As measured, LuH2O2Cl (P21/m) has a volume of 11.46 Å³/atom (140 K, diffraction). LuH2O2Cl (space group P21/m) was studied in DFT (r2SCAN), where its V/N equals 11.5 A^3/atom.
Within hybrid DFT (HSE06), MoRu2Cu (space group P4/mmm) is found to have a calculated band gap of 0.00 eV.
Within PET-OMat-S (machine-learned potential), VIr2Ni2 (space group C2/m) is found to have a shear modulus (VRH average) of 116.1 GPa, a Hill Young's modulus E_H of 302.4 GPa, a ν_H of 0.302, a longitudinal sound velocity v_l (polycrystalline) of 5.338 km s⁻¹, a transverse wave speed c_T in a polycrystalline solid of 2.842 km s⁻¹ and a Debye temperature derived from elastic moduli of 404.5 K.
Within hybrid DFT (HSE06), BeAuVO4 (space group I-4) is found to have a calculated lowest direct band-gap energy E_dir of 2.386 eV.
Within DFT (PBEsol), vacancy-ordered double perovskite Rb2TiCl6 (space group Fm-3m) is found to have a shear modulus (VRH average) of 7.45 GPa, a Hill Young's modulus E_H of 18.98 GPa, an elastic stiffness coefficient c11 of 21.06 GPa, an elastic stiffness coefficient c12 of 10.41 GPa and an elastic stiffness coefficient c44 of 9.34 GPa.
Within PET-OMat-S (machine-learned potential), VTaNbC3 (space group P-3m1) is found to have an E_f of -0.52 eV/atom.
K2AgF3 (space group Immm) was studied in DFT (PBEsol), where its frequency of the lowest Γ-point optical mode (negative values denote imaginary frequencies) equals 61.23 cm-1, its average ε_∞ equals 2.535 and its polarization-averaged long-wavelength refractive index equals 1.592.
Within vdW-DF3-opt2, B2NP (space group P-4m2) (pressure: 8 GPa) is found to have a frequency of the lowest Γ-point optical mode (negative values denote imaginary frequencies) of 407.2 cm-1.
Within DFT (PBEsol), Rb3TeO3F3 (space group R3) is found to have a shear modulus (VRH average) of 13.50 GPa, a Hill Young's modulus E_H of 35.52 GPa, an elastic stiffness coefficient c11 of 54.89 GPa, an elastic stiffness coefficient c12 of 28.57 GPa and an elastic stiffness coefficient c13 of 24.11 GPa.
Within MS-PBEl, Ga4SnO8 (space group C2/m) is found to have a calculated lowest direct band-gap energy E_dir of 2.640 eV.
Heusler TiCu2In was studied in DFT (r2SCAN), where its electron-phonon coupling strength λ equals 0.282 and its mean free path of electrons at 300 K equals 6.819 nm.
Cd2HgZn3S6 (space group P3m1) was studied in DFT (PBEsol), where its frequency of the lowest Γ-point optical mode (negative values denote imaginary frequencies) equals 23.84 cm-1.
Y3CoAl3Si2 (space group P-62m) was studied in hybrid DFT (HSE06), where its bulk modulus equals 102 GPa.
Fe2NiPd (space group C2/m) was studied in hybrid DFT (HSE06), where its density of electronic states g(E) within roughly 0.4 eV on either side of the Fermi level equals 0.450 states/eV per atom, its spin polarisation near the Fermi level equals -53.51 % and its largest local magnetic moment (spin contribution) equals 3.368 μ_B.
Within DFT (PBEsol), LaNiSb (space group P63/mmc) is found to have an E_f of -0.88 eV/atom.
TaS2H (space group R3m) was studied in DFT-LDA, where its bulk modulus equals 61 GPa.
InAlS3 (space group C2/m) was studied in RS-DDH, where its calculated band gap equals 2.75 eV.
Pd3Cu2In (space group P-6m2) was studied in r²SCAN+SOC, where its E_f equals 0.09 eV/atom.
Within DFT-LDA, Mg3Hf2TiIr3Al3 (space group Imm2) (+1.5% biaxial strain in the (001) plane) is found to have a calculated band gap of 0.92 eV.
Within SevenNet-l3i5 (machine-learned potential), Sr3InO (space group Pm-3m) (-1% biaxial strain parallel to (001)) is found to have a V/N of 28.5 A^3/atom.
In the lab, unstrained CaMoO4 (powellite, I41/a) shows a refractive index of 1.97 (at 589 nm, single listed index) and a size of the birefringence of 0.011 (at 589 nm). scheelite-type CaMoO4 (-1% strain applied along the [001] axis) was studied in DFT (r2SCAN), where its frequency of the lowest Γ-point optical mode (negative values denote imaginary frequencies) equals 116.2 cm-1, its average ε_∞ equals 3.765, its polarization-averaged long-wavelength refractive index equals 1.940 and its refractive index difference n_e − n_o equals 0.002.
SrAlGaS4 (space group I222) was studied in DFT (PBEsol), where its V/N equals 22.8 A^3/atom.
Within WC, Ta6Mn4CoPd (space group I4/mmm) is found to have a net magnetization of 0.13 Bohr magnetons per atom.
Within SevenNet-0 (machine-learned potential), In5NAs3Sb (space group R3m) (at 1 GPa) (remark: without LO-TO splitting) is found to have a highest Γ-point phonon frequency of 486 cm-1.
MgSrCu2 (space group P63/mmc) was studied in DFT (PBEsol), where its frequency of the lowest Γ-point optical mode (negative values denote imaginary frequencies) equals 48.98 cm-1, its phonon resistivity ρ_ph perpendicular to c at T = 300 K equals 8.910 μΩ cm, its c-axis resistivity due to electron-phonon scattering at 300 K equals 16.85 μΩ cm, its electron-phonon coupling strength λ equals 0.292 and its mean free path of electrons at 300 K equals 12.56 nm.
LiCa2NTe (space group P4/mmm) was studied in DFT (PBEsol), where its bulk modulus equals 59 GPa.
ordered Ta1.5Nb0.5CN (space group Pmm2) was studied in hybrid DFT (HSE06) (remark: doubtful: it includes the strain energy of another functional's geometry), where its E_f equals -0.77 eV/atom.
MgNbAl4 (space group F-43m) was studied in DFT (PBEsol), where its calculated band gap equals 0.00 eV.
Within hybrid DFT (HSE06), BeZnSe2 (space group P3m1) (-4.5% uniaxial strain along [0001]) is found to have a calculated band gap of 3.61 eV.
Within DFT (PBEsol), YInGaAlAs4 (space group Pm) is found to have a frequency of the lowest Γ-point optical mode (negative values denote imaginary frequencies) of 20.08 cm-1.
Within PET-OMat-S+D3(BJ) (machine-learned potential), RbAgS (space group P63/mmc) is found to have a bulk modulus of 34 GPa.
Within DFT (PBEsol), PbCd5Te6 (space group R3) is found to have a Debye temperature derived from elastic moduli of 115.3 K.